cubic Ta [No. 227] | r²SCAN | average volume per atom: 19 Å3/atom; vs measured: Ta (P-421m): volume 18.44 Å³/atom (295 K, diffraction)
monoclinic Pd5Al2 [No. 15] | PBEsol | average volume per atom: 14 Å3/atom